Simulation summary

Task: estimate the rVV10 result for WMo3Se2Te6 (P3m1) (-2.4% biaxial strain in the (0001) plane).
Answer: V/N 24 Å³ per atom

Q: What does PBE give for GdScTe₂ (R3̄m) (+0.8% strain applied along the [11̄00] axis)?
A: The average Fermi velocity is 3.035 10⁵ m/s and the largest local spin magnetic moment μ_spin is 6.840 μB.

Q: What does PBE give for Ir5Sn7 (I4mm) (+3% uniaxial strain along [001], other dimensions held)?
A: The average nearest-neighbor distance is 2.692 Å, the shortest Sn nearest-neighbour distance is 2.640 Å and the longest Sn bond length in the first coordination shell is 3.376 Å.

Task: estimate the Tersoff (force field) result for GeSi3 (Pmn21) (+1.5% biaxial strain in the (001) plane, other dimensions held) (remark: without LO-TO splitting).
Answer: ω_max(Γ) 504 cm^-1
In the lab, Si0.75Ge0.25 (diamond-type random alloy, Fd-3m) shows a highest zone-centre phonon of 502 cm⁻¹ (film, 300 K, Raman scattering).